Computed values

* WPd7 [Fm-3m]: r²SCAN calculated density 12.91 g/cm³, mean nearest-neighbour distance 2.764 Å, unit-cell edge length a 7.817 Å, mean Pd-site bond distance (CN = 12) 2.764 Å
* Ag1 Br6 Ni1 [C2/m, No. 12]: mBEEF (remark: doubtful: it includes the strain energy of another functional's geometry) heat of formation -0.29 eV atom⁻¹
* In3 Ru1 [P42/mnm, No. 136], -1.5% biaxial strain in the (110) plane: HSE06 computed minimum direct band gap 0.990 eV, energy difference ΔE with respect to the unstrained lattice 6.749 meV/atom, direction-averaged in-plane stress σip (positive for tension) -2.940 GPa
* Al4 As1 P2 Sb1 [P3m1, No. 156]: PBEsol lowest zone-centre optic mode frequency (negative when imaginary) 45.96 cm-1
* Au1 Bi2 Cu1 Sr4 [P4/mmm, No. 123]: MN15 computed minimum direct band gap 1.389 eV
* GeF4 [C2/c], +1% biaxial strain in the (010) plane: vdW-DF-cx V/N 14.1 Å^3/atom [observed: unstrained GeF4 (I-43m): volume = 16.50 Å³/atom (diffraction)]
* Ga1 In3 P2 Sb2 [Amm2, No. 38]: PBEsol bulk modulus B 55 GPa
* Co3 Fe3 Pd2 [P4mm, No. 99]: PBEsol V/N 11.9 Å^3/atom
* Co4 Fe8 Ge3 Si1 [P-43m, No. 215]: r²SCAN computed bandgap energy 0.00 eV
* Br8 C10 N2 [P21/c, No. 14], at 3 GPa: r²SCAN+D3(BJ)-ATM V/N 17.7 Å^3/atom
* Ca3 Fe2 I2 O5 [I4/mmm, No. 139]: WC (remark: doubtful: it includes the strain energy of another functional's geometry) heat of formation -2.23 eV atom⁻¹
* Ag1 Bi1 [P63/mmc, No. 194]: r²SCAN calculated density 10.26 g/cm³, mean nearest-neighbour distance 2.910 Å, unit-cell edge length a 4.580 Å, cell parameter along the c axis 5.644 Å, mean Ag-site bond distance (CN = 8) 2.953 Å
* O6 Sc1 Ta1 Ti1 [P-31c, No. 163]: HSE06 computed minimum direct band gap 4.859 eV
* Al1 Co1 Se3 [Cmc21, No. 36]: PBEsol density of states N(E) averaged over approximately EF ± 0.2 eV 0.412 states/eV per atom
* TiMnPtAl [F-43m]: r²SCAN V/N 13.6 Å^3/atom
* Al1 Cs1 Te2 [C2/c, No. 15]: HSE06 mean Te-site bond distance (CN = 2) 2.623 Å